Experimentally, RuAl (Pm-3m) has a volume of 13.39 Å³/atom (diffraction). At the r2SCAN level, ruthenium monoaluminide (P6_3/mmc, #194) shows an atomic volume of 13.9 Å3/atom.